HfBr₂I₂ (No. 65), fixed PtBr₂I₂ cell / HSE06+D3(BJ) / calculated smallest direct gap: 1.656 eV
ordered PbZnS₁.₇₅Se₀.₂₅ (No. 156), fixed Pb₄Cd₄S₇Se cell / r2SCANh / calculated smallest direct gap: 1.380 eV
CdBe₂S₃ (No. 9) / LDA / calculated smallest direct gap: 2.867 eV
Sr₃Ga₃Ge₂TaO₁₄ (No. 150), +3% biaxial strain parallel to (0001), zero out-of-plane strain / r²SCAN / calculated smallest direct gap: 4.065 eV
rorisite (CaFCl), under biaxial strain of -1.2% in the (001) plane / PBEsol / calculated smallest direct gap: 5.518 eV
ordered HgTe₀.₅S₀.₅ (No. 1), +2.4% [100] uniaxial strain / HSE06 / calculated smallest direct gap: 1.427 eV
AgZn₂GaS₂Se₂ (No. 8) / HSEsol / calculated smallest direct gap: 1.321 eV
Cs2PbZn2S4 (C2/m) / revPBE0 / calculated smallest direct gap: 3.360 eV / median energy of the optical transitions: 7.061 eV
KNaLiAg₃P₂ (No. 160) / HLE17 / calculated smallest direct gap: 1.471 eV
SnTe2 (Pa-3) / HSE06 (remark: doubtful) / calculated smallest direct gap: 0.474 eV
In₃Ga₂BP₆ (No. 156) / r2SCAN0 / calculated smallest direct gap: 1.426 eV
Ba8Sn3GeP8 (P1) / optB88-vdW / calculated smallest direct gap: 0.565 eV
ordered PbS₀.₅Te₀.₅ (No. 122) / HSE06 / calculated smallest direct gap: 1.089 eV
R-phase bismuth ferrite, under +1.8% shear between [0001] and [112̄0] / HSE06 / calculated smallest direct gap: 3.574 eV / largest spin moment on one atom: 4.062 μB / energy relative to the unstrained cell: 0.362 meV/atom / shear stress: 0.501 GPa; vs experiment: BiFeO3 (R3c): ordered moment = 3.9 μB (for Fe, give or take 0.2, including the spin that spreads onto neighbouring oxygen, at 5 K, by inelastic neutron scattering, on a single crystal)
GaNF (No. 12) / HSE06 / calculated smallest direct gap: 4.090 eV
C₁₀H₆Ga₂F₄N₄ (No. 12), +1.5% [001] uniaxial strain / HSE06+D3(BJ) / calculated smallest direct gap: 5.043 eV